Calculated properties

| compound | symmetry | case | theory | remark | result | experiment |
|---|---|---|---|---|---|---|
| NaCu3O2 | R-3m | at p = 2.5 GPa | GW (G₀W₀@PBE) | - | theoretical band gap 2.5 eV | - |
| Fe3Co3Mn2 | Pmmm | at the lattice parameters of Fe3Co3Pt2 | r2SCAN meta-GGA | - | magnetic moment 2.6 μB/atom | - |
| BaPbZr2O6 | P4/mmm | - | GGA-PBEsol | - | volume 14 Å³/atom | - |
| hcp Co | P6_3/mmc | - | AM05 | without LO-TO splitting | highest zone-center phonon 276 cm-1 | - |
| HfSnSi2O8 | I-4m2 | - | MACE-MPA-0 (machine-learned potential) | - | elastic constant C44 85.28 GPa; Poisson's ratio (Hill average) 0.307; longitudinal speed of sound in a polycrystal 7.338 km/s; transverse speed of sound in a polycrystal 3.873 km/s; elastic Debye temperature 579.8 K | - |
| AlB2-type TiB2 | P6/mmm | under biaxial strain of -2% in the (11-20) plane | SevenNet-0 (machine-learned potential) | - | volume 8 Å³/atom | unstrained TiB2 (P6/mmm): volume = 8.55 Å³/atom (diffraction) |
| CaIrO3 | Cmcm | +1.6% biaxial strain in the (001) plane, other dimensions held | PW91 | - | density of states within about 0.2 eV of the Fermi level 0.605 states/eV per atom | - |
| TiNbCl6 | Fm-3m | at p = 1 GPa | WC | - | density of states within about 0.2 eV of the Fermi level 0.586 states/eV per atom | - |